Formula; Symmetry; System; Functional; Remark; Result; measured
ZnSe; Cm, #8; Mg_Zn (site 3 of 6), 1 in 18; r²SCAN; -; "calculated largest energy gap near the Fermi level 1.935 eV; calculated energy gap between occupied and unoccupied states 1.935 eV"; undoped ZnSe (F-43m): band gap 2.69 eV
Cd2Mg2S3Se; P3m1, #156; -; HSE06; -; "calculated largest energy gap near the Fermi level 2.354 eV; calculated energy gap between occupied and unoccupied states 2.354 eV"; -
SnZrHf2Se8; P3m1, #156; S_Se (site 2 of 8), 1 in 24; rev-vdW-DF2; -; "calculated largest energy gap near the Fermi level 0.400 eV; calculated energy gap between occupied and unoccupied states 0.400 eV"; -
VOF; P41212; neutral F vacancy, 24-atom cell; revPBE0; -; "calculated largest energy gap near the Fermi level 2.184 eV; calculated energy gap between occupied and unoccupied states 2.184 eV; cell spin magnetic moment 17 μ_B; largest local spin magnetic moment μ_spin 1.760 μ_B"; -
ZnInLaTe3; Cmcm, #63; Al_Zn, 1 in 6; WC; -; "calculated largest energy gap near the Fermi level 1.032 eV; calculated energy gap between occupied and unoccupied states 0.000 eV"; -
LaSrAsSe; R3m, #160; P_Se, 1 in 7; HSE06; -; "calculated largest energy gap near the Fermi level 1.202 eV; calculated energy gap between occupied and unoccupied states 0.000 eV"; -
AgC2N3; Pnma, #62; -; HSE06; -; "calculated largest energy gap near the Fermi level 4.864 eV; calculated energy gap between occupied and unoccupied states 4.864 eV"; -
Sb3GaSe6; Cmc2_1, #36; As_Se (site 1 of 4), 1 in 24; rVV10; -; "calculated largest energy gap near the Fermi level 0.493 eV; calculated energy gap between occupied and unoccupied states 0.000 eV"; -
NiCaRb2F6; Fm-3m, #225; Cu_Ni, 1 in 4; HSE06; doubtful; calculated largest energy gap near the Fermi level 4.114 eV; -
2H-AlCuO2; -; -; HISS; -; "calculated largest energy gap near the Fermi level 4.425 eV; calculated energy gap between occupied and unoccupied states 4.425 eV"; -
US2O9; P-1, #2; N_O (site 1 of 9), 1 in 18; PBEsol; -; "calculated largest energy gap near the Fermi level 1.408 eV; calculated energy gap between occupied and unoccupied states 0.516 eV"; -
InAs; -; B_In, 1 in 16; r2SCAN+D3(BJ); -; "calculated largest energy gap near the Fermi level 0.201 eV; calculated energy gap between occupied and unoccupied states 0.201 eV"; undoped InAs (cubic, F-43m): band gap 0.36 eV (300 K)
Ga8TeSe5S2; P1, #1; -; rVV10; -; "calculated largest energy gap near the Fermi level 0.408 eV; calculated energy gap between occupied and unoccupied states 0.408 eV"; -
NaCl-type GaN; -; vanadium substituting for Ga, 1 in 16; PBEsol; -; "calculated largest energy gap near the Fermi level 0.545 eV; calculated energy gap between occupied and unoccupied states 0.000 eV"; undoped GaN (2H, P63mc): band gap 3.39 eV (direct)
beta-SeO2; Pmc21; Cu substituting for Se (site 1 of 2), 1 in 16; r2SCAN+D3(BJ); doubtful: the cell's symmetry or starting geometry may have kept it from a lower structure; "calculated largest energy gap near the Fermi level 1.829 eV; calculated energy gap between occupied and unoccupied states 0.787 eV"; -
Sr3Ti2SnO9; P-3m1; Hf substituting for Ti, 1 in 4; r²SCAN; -; "calculated largest energy gap near the Fermi level 2.987 eV; calculated energy gap between occupied and unoccupied states 2.987 eV"; -
PtNaRbAs2; Cmcm, #63; Se_As, 1 in 16; HSE06; -; "calculated largest energy gap near the Fermi level 0.555 eV; calculated energy gap between occupied and unoccupied states 0.000 eV"; -
β-As2Te3; R-3m; P substituting for Te (6-fold site), 1 in 21; HSE06+D3(BJ); -; "calculated largest energy gap near the Fermi level 0.325 eV; calculated energy gap between occupied and unoccupied states 0.000 eV"; undoped As2Te3 (amorphous): optical gap 0.83 eV (298 K, Tauc gap)
Ge2SSe; P3m1; -; PBEsol; -; "calculated largest energy gap near the Fermi level 0.277 eV; calculated energy gap between occupied and unoccupied states 0.277 eV"; Ge2SSe (alloy, Pnma): band gap 1.38 eV (polarised absorption and photoreflectance)
InSc4Y2N7; C2/m, #12; neutral V_Sc (site 1 of 2), 42-atom cell; DD-RSH-CAM; -; "calculated largest energy gap near the Fermi level 1.089 eV; calculated energy gap between occupied and unoccupied states 0.000 eV; cell spin magnetic moment 3 μ_B; largest local spin magnetic moment μ_spin 0.470 μ_B"; -
Cd7Se6Te; R3m; -; HSE06; -; "calculated largest energy gap near the Fermi level 0.819 eV; calculated energy gap between occupied and unoccupied states 0.819 eV"; -
Al3In4N7; I-4m2, #119; Pb_In (site 1 of 2), 25% Pb; HSE06; -; "calculated largest energy gap near the Fermi level 0.458 eV; calculated energy gap between occupied and unoccupied states 0.000 eV"; -
BiMgRbCl6; P312, #149; neutral Cl_i, 27-atom cell; LDA; -; "calculated largest energy gap near the Fermi level 3.474 eV; calculated energy gap between occupied and unoccupied states 0.000 eV"; -
scheelite-type MoSrO4; I4_1/a, #88; Na_Sr, 1 in 8; HSE06; doubtful: a hybrid seldom loses a moment, so this one has probably kept a false state from its start; "calculated largest energy gap near the Fermi level 5.140 eV; calculated energy gap between occupied and unoccupied states 0.000 eV; cell spin magnetic moment 0.000 μ_B; largest local spin magnetic moment μ_spin 0.000 μ_B"; -
CrOF3; P4_1, #76; vanadium substituting for Cr, 1 in 8; HSE06; -; "calculated largest energy gap near the Fermi level 4.113 eV; calculated energy gap between occupied and unoccupied states 4.113 eV; cell spin magnetic moment 7 μ_B; largest local spin magnetic moment μ_spin 0.940 μ_B"; -
Cd5Se3Te2; I-4m2, #119; In_Cd (site 3 of 3), 1 in 15; HSE06; -; "calculated largest energy gap near the Fermi level 1.038 eV; calculated energy gap between occupied and unoccupied states 0.000 eV"; CdSe0.6Te0.4 (hexagonal, P63mc): band gap 1.55 eV (film, optical absorption)
Si2CN4; Pc, #7; -; B1WC; -; "calculated largest energy gap near the Fermi level 5.690 eV; calculated energy gap between occupied and unoccupied states 5.690 eV"; -
Ni2GeO4; Fd-3m; Se substituting for Ge, 1 in 8; HSE06; -; "calculated largest energy gap near the Fermi level 2.746 eV; calculated energy gap between occupied and unoccupied states 2.746 eV; cell spin magnetic moment 32 μ_B; largest local spin magnetic moment μ_spin 1.742 μ_B"; -
BaH2O7Cl2; C2/c, #15; Te_Cl, 1 in 4; HSE06; -; "calculated largest energy gap near the Fermi level 4.593 eV; calculated energy gap between occupied and unoccupied states 1.758 eV; cell spin magnetic moment 1 μ_B; largest local spin magnetic moment μ_spin 0.215 μ_B"; -
R-Nb2O5; C2/m, #12; -; HSE06; -; "calculated largest energy gap near the Fermi level 3.856 eV; calculated energy gap between occupied and unoccupied states 3.856 eV"; Nb2O5 (phase not stated): band gap 3.4 eV (n-type)
Hg2NBr; P6_3/mmc, #194; -; HISS; -; "calculated largest energy gap near the Fermi level 2.859 eV; calculated energy gap between occupied and unoccupied states 2.859 eV"; -
β-NaFeO2-type ZnGeN2; -; Ag_Zn, 1 in 8; HSE06; -; "calculated largest energy gap near the Fermi level 1.823 eV; calculated energy gap between occupied and unoccupied states 0.528 eV; cell spin magnetic moment 1 μ_B; largest local spin magnetic moment μ_spin 0.305 μ_B"; undoped ZnGeN2 (Pna21): band gap 3.2 eV (powder, diffuse reflectance at room temperature)